DFT results

## MnSO₃·3H₂O in #19
r2SCAN+U+rVV10 results
V/N: 9 Å³ per atom
lab value: volume 9.38 Å³/atom (295 K, diffraction)

## CsMn₄Cl₉ in #88
r2SCAN+U+rVV10 results
average partial charge on cesium by Bader partitioning: 0.90 e
average partial charge on manganese by Bader partitioning: 1.45 e
average partial charge on chlorine by Bader partitioning: -0.74 e

## Ba₅Co₅O₁₄ in #5
r2SCAN+U results
Curie temperature: 32 K
magnetic ordering temperature in the mean-field approximation: 43 K
Curie–Weiss temperature: 30 K
magnon energy bandwidth: 19 meV
spin stiffness D: 29 meV Å²
exchange stiffness: 0.32 pJ/m

## CsRb₄Zn₃F₁₂ in #229
DFT (r2SCAN) results
magnetisation μ0M: 0.034 T
spin polarization P at the Fermi energy: -86 %

## SrPbCdO2Br2 in Cm
DFT (r2SCAN) results
bulk modulus K: 40 GPa

## PdAu₄Zn₃ in #139
DFT (r2SCAN) results
imaginary part of the interband dielectric function at 0.5 eV: 46
imaginary part of the interband dielectric function at 0.75 eV: 28
imaginary part of the interband dielectric function at 1 eV: 45
imaginary part of the interband dielectric function at 1.25 eV: 35
imaginary part of the interband dielectric function at 1.5 eV: 18
imaginary part of the interband dielectric function at 2 eV: 10

## Pd₇SnAs₂ in #139
DFT (r2SCAN) results
calculated Eg^SOC: 0.00 eV

## PtTe₂ in #62
r2SCAN+rVV10 results
imaginary part of the interband dielectric function at 3 eV: 14
imaginary part of the interband dielectric function at 5 eV: 6.9

## C₉H₈O₄S in #2
r2SCAN+rVV10 results
average volume of carbon atoms by Bader partitioning: 9.2 Å³
average volume of hydrogen atoms by Bader partitioning: 5.0 Å³
average volume of oxygen atoms by Bader partitioning: 16.7 Å³
average volume of sulfur atoms by Bader partitioning: 23.0 Å³

## RhO(PO₄) in #15
DFT (r2SCAN) results
Drude plasma energy ħΩ_p: 2.59 eV
root-mean-square Fermi velocity: 3.27 ×10⁵ m/s
ρλ: 25.9 ×10⁻¹⁶ Ω m²
lowest plasma frequency ωp: 1.15 eV
largest principal value of ωp: 4.04 eV
resistivity scaling figure of merit ρλ for the best axis: 11.7 ×10⁻¹⁶ Ω m²

## Ra₂CuBr₆ in #14
r2SCAN+U+rVV10 results
formation energy: -1.8 eV per atom

## Mo₃Rh₃Pt₂ in #47
DFT (r2SCAN) results
Drude plasma energy ħΩ_p: 4.35 eV
root-mean-square Fermi velocity: 3.65 ×10⁵ m/s
ρλ: 10.8 ×10⁻¹⁶ Ω m²
lowest plasma frequency ωp: 3.98 eV
largest principal value of ωp: 4.54 eV
resistivity scaling figure of merit ρλ for the best axis: 10.1 ×10⁻¹⁶ Ω m²

## Ca2Ni6BP in R-3m
DFT (r2SCAN) results
imaginary part of the interband dielectric function at 3 eV: 8.4
imaginary part of the interband dielectric function at 5 eV: 4.5

## CaYb₂SbBr₃ in #123
r2SCAN+rVV10 results
electron occupation of the 5d subshell per ytterbium atom: 1.3
DOS-weighted average of E − E_VBM over occupied Yb 5d states: -4.69 eV
electron occupation of the 4f subshell per ytterbium atom: 13.9
DOS-weighted average of E − E_VBM over occupied Yb 4f states: -0.21 eV
electron occupation of the 5s subshell per antimony atom: 1.4
DOS-weighted average of E − E_VBM over occupied Sb 5s states: -9.80 eV

## LiBaB₃S₆ in #9
r2SCAN+SOC results
VB spin splitting: 12 meV
spin splitting ΔCB: 2 meV

## Ca₁₀Al₃Ti₄Ta₃Si₁₀O₅₀ in #2
DFT (r2SCAN) results
formation energy: -3.3 eV per atom

## Na₂CuSiS₄ in #82
DFT (r2SCAN) results
electric field gradient (EFG) Vzz at copper nuclei: -7.98 ×10²¹ V/m²
copper electric field gradient (EFG) asymmetry parameter: 0.00
abs(CQ) for Cu: 42.4 MHz
maximum copper nuclear quadrupole resonance (NQR) frequency: 21.2 MHz
electric field gradient (EFG) Vzz at silicon nuclei: 1.14 ×10²¹ V/m²
silicon electric field gradient (EFG) asymmetry parameter: 0.00

## RbVTe2 in C2/c
r2SCAN+rVV10 results
Fermi-level DOS including spin-orbit effects: 0.15 per eV per atom

## Y₃RhSn₂ in #62
DFT (r2SCAN) results
V/N: 26 Å³ per atom

## CaIrGaAl₃ in #51
DFT (r2SCAN) results
formation energy: -0.6 eV per atom

## Ni5Rh5Ir2 in C2/m
DFT (r2SCAN) results
N(EF): 1.31 per eV per atom

## TbMn₂Ge₂ in #139
DFT (r2SCAN) results
single-crystal elastic constant C11: 156 GPa
single-crystal elastic constant C12: 49.8 GPa
single-crystal elastic constant C13: 51.1 GPa
single-crystal elastic constant C33: 157 GPa
single-crystal elastic constant C44: 52.1 GPa
single-crystal elastic constant C66: 52.0 GPa

## TiSn2V3(PO4)6 in P1
r2SCAN+U results
magnetic moment per atom: 0.1 μB per atom

## Ca₃Ag₈Sn in #160
DFT (r2SCAN) results
electric field gradient (EFG) Vzz at tin nuclei: 0.22 ×10²¹ V/m²
tin electric field gradient (EFG) asymmetry parameter: 0.00